Compound & Space group & Case & Theory & Result & lab value \\
\hline
AgRbSe & #129 & - & r²SCAN & net magnetization 0.00 μB/atom & - \\
MoTi2Li & #225 & - & PBEsol with the coupling to phonons & electronic heat capacity coefficient γel 9.91 mJ/(mol K²) & - \\
RuMgB & #70 & - & PBEsol, at 300 K with vibrations & V(300 K) from PBEsol including phonons 13.03 Å^3/atom & - \\
chalcopyrite AlCuS2 & #122 & temperature: 300, mass of: Al, mass: 69.7 & Boltzmann equation in r2SCAN, with Al's mass set to 69.7 & relative coherence contribution to the lattice thermal conductivity at 300 K (BTE, r2SCAN, one element's mass changed) 1 %; four-phonon scattering fraction for heat-carrying modes at 300 K from the Boltzmann transport equation with r2SCAN and an altered atomic mass for one element 15 %; mean free path Λ50 at which the normalized cumulative κ_lat reaches 0.5 (r²SCAN BTE, one element's mass modified, T = 300 K) 188.2 nm & - \\
In2PdLi & #225 & - & r²SCAN & hyperbolic window width ΔE 0.00 eV; chroma C* 8; L* 81; CIELAB red–green component 0.00; colour coordinate b* -8; minimum plasma energy over polarizations 7.05 eV & - \\
SnCsI2Cl & #62 & - & r2SCAN+rVV10 & largest principal effective mass of holes 9.72 m_0; energy separation to the next band at the valence band maximum 0.04 eV; smallest vertical gap to the next band up among states near the conduction band edge 0.00 eV; smallest energy separation to the next band among states near the valence band maximum 0.00 eV; energy of the lowest opposite-spin conduction state above the conduction band minimum 0.00 eV; absolute VBM offset between spin channels 0.00 eV & - \\
Ga2IBr & #2 & - & r2SCAN+D4 & electron effective mass 0.20 m_0 & - \\
TiNa2Si4O11 & #79 & - & r2SCAN, for one domain at 0 K & magnitude of the longitudinal piezoelectric coefficient d33 along c 4.6 pC/N & - \\
SrSi2B2O8 & Pnma & no spin & r²SCAN & calculated density 3.37 g/cc; cohesion energy 6.56 eV/atom & - \\
SnHgTl2S4 & #121 & - & r²SCAN & largest principal effective mass of holes 1.86 m_0; energy separation to the next band at the valence band maximum 1.03 eV; smallest vertical gap to the next band up among states near the conduction band edge 1.14 eV; smallest energy separation to the next band among states near the valence band maximum 0.77 eV; energy of the lowest opposite-spin conduction state above the conduction band minimum 0.00 eV; absolute VBM offset between spin channels 0.00 eV & - \\
BiLiF6 & #148 & - & r²SCAN & volume per atom 13.2 Å^3/atom & volume = 13.55 Å³/atom (diffraction) \\
PbAu3Mg2Pr3 & #38 & - & PBEsol, Reuss's bound at 300 K & Reuss lower bound on the bulk modulus at T = 300 K from GGA-PBEsol 68.9 GPa & - \\
cubic RbCdF3 & Pm-3m & - & r²SCAN & εs 11.9 & - \\
InOCl & #59 & - & the Wannier-Mott model (on r2SCAN's masses and permittivity) & Wannier exciton Bohr radius aX 5.9 Å; excitonic binding energy EB from the Mott–Wannier model 0.355 eV & - \\
BeCs2SiS4 & #5 & - & r²SCAN & high-frequency dielectric constant 3.48 & - \\
LiCaLaSe3 & Cmcm & - & r2SCAN+rVV10 & net magnetization 0.00 μB/atom & - \\